DFT results

crystal	space group	case	functional	remark	volume per atom [Å3/atom]	experimental value
PbGe4Se3Te2	R3m	+2.4% biaxial strain in the (0001) plane	r2SCAN meta-GGA	-	27.0	-
intermetallic ZrTa$_{2}$	I4/mmm	uniaxial [001] strain of +3%	DFT-LDA	-	18.7	-
La2Ru3Fe3Si4	P2/m	-0.5% uniaxial strain along [010]	GGA-PBE	-	15.9	-
cinnabar-type HgSe	P3221	-	PET-OMat-S (machine-learned potential)	-	29.3	HgSe (F-43m): volume 28.15 Å³/atom (diffraction)
Sn3GeO4	Cm	-	DFT-LDA	-	16.0	-
tantalum niobium nitride TaNb$_{2}$N$_{3}$	R32	-	rSCAN	-	11.0	-
HfTi2VSi4	Pmm2	-	PET-OMAD-S (machine-learned potential)	-	14.8	-
GaAlN2	P3m1	-	SevenNet-l3i5 (machine-learned potential)	-	11.2	-
Pb2TiSnO6	P4/mmm	-	MACE-MPA-0 (machine-learned potential)	-	13.2	-
MgZn3S2Se2	P3m1	+1% uniaxial strain along [1-100]	SevenNet-0 (machine-learned potential)	-	22.8	-
titanium tin sulfide TiSn$_{3}$S$_{8}$	R$\bar{3}$m	-	GGA-PBEsol	-	22.2	-
magnesium zinc oxide MgZnO$_{2}$	R3m	(0001) plane strained biaxially by +2.4%	PET-MAD-S 1.6 (machine-learned potential)	-	12.2	-
C1 Si3 Sn2	P3m1	(0001) plane strained biaxially by +1.5%	GGA-PBEsol	-	21.1	-
tungsten molybdenum silicide WMo$_{2}$Si$_{6}$	C222	(010) plane strained biaxially by -0.75%	GGA-PBEsol	-	13.1	-
magnesium cadmium zinc telluride MgCd$_{2}$ZnTe$_{4}$	Pm	under 3 GPa	GGA-PBEsol	-	30.4	-
zirconium tantalum carbide ZrTa$_{5}$C$_{6}$	P$\bar{3}$m1	-	GGA-PBEsol	-	11.2	-
Co3BN3	P4/mmm	-	GGA-PBEsol	not the ground state	8.3	-
marcasite-type FeSe$_{2}$	-	-	PET-OMAD-S (machine-learned potential)	-	15.9	volume 16.58 Å³/atom (diffraction)
cubic perovskite CaSnO$_{3}$	Pm$\bar{3}$m	-	GGA-PBEsol	-	13.0	volume 10.97 Å³/atom (diffraction)
Mg4 Sb2 Se1	P4/mmm	-	DFT-LDA	-	25.6	-
RuCoCuAl3	Amm2	-2.4% uniaxial strain along [100]	CHGNet 0.3.0 (machine-learned potential)	-	12.8	-
SrAl2SnO6	R32	-	GGA-PBEsol	-	10.3	-
Ge1 N2 O1 Si1	P2$_{1}$	(100) plane strained biaxially by -1%	GGA-PBE	-	13.0	-
Cd1 Hg1 Se1 Te1	Pmm2	-	SCAN	-	31.7	-